First-principles data

Task: estimate the r2SCAN result for SrNiAu2 (R3m).
Answer: volume 22 Å³/atom

In the lab, MoAs2 (C2) shows a volume of 16.77 Å³/atom (diffraction).
Q: What does PET-OMAD-S (machine-learned potential) give for molybdenum diarsenide (MoAs2) (Cmc21)?
A: The volume is 17 Å³/atom.

Q: What does SCAN+rVV10 give for SrAsH (R3m)?
A: The volume is 22 Å³/atom.

Q: What does r2SCAN give for LuScNi2Al4 (C2/m) (superlattice with 2/2 periodicity)?
A: The volume is 16 Å³/atom.

Q: What does PBEsol give for AgLaPt2Al2 (P-3m1)?
A: The volume is 19 Å³/atom.

Task: estimate the r2SCAN result for Ta2Nb2C3 (R3m) (superlattice with 4/4 periodicity).
Answer: volume 12 Å³/atom

Experimentally, CdSiO3 (P21/c) has a volume of 12.62 Å³/atom (293 K, diffraction).
Task: estimate the r2SCAN result for cadmium metasilicate (CdSiO3) (Pm-3m).
Answer: volume 9 Å³/atom

Q: What does r2SCAN give for FeCo2Ir2ZnGa2 (P4mm) (superlattice with 1/1 periodicity)?
A: The volume is 13 Å³/atom.

Task: estimate the PBEsol result for InAl2PSb2 (Imm2).
Answer: volume 28 Å³/atom

Q: What does r2SCAN+rVV10 give for MoWRhCo (Pmmm) (superlattice with 2/2 periodicity)?
A: The volume is 14 Å³/atom.

Q: What does PBEsol give for Ca2PtRhSi2 (P-4m2) (superlattice with 1/1 periodicity)?
A: The volume is 19 Å³/atom.

Task: estimate the r2SCAN result for ZnSnGePBi (P1).
Answer: volume 25 Å³/atom

Task: estimate the MACE-MPA-0 (machine-learned potential) result for RuPtCoNi2Al3 (R3m) (superlattice with 2/2 periodicity).
Answer: volume 13 Å³/atom

Task: estimate the PBEsol result for SrPd2Ga (Pmmn).
Answer: volume 21 Å³/atom

Q: What does r2SCAN give for PdPt2NiSi2 (P3m1)?
A: The volume is 14 Å³/atom.

Q: What does HSE06 give for Ca6SiGeO2 (P4/mmm) (2 + 2 superlattice)?
A: The volume is 21 Å³/atom.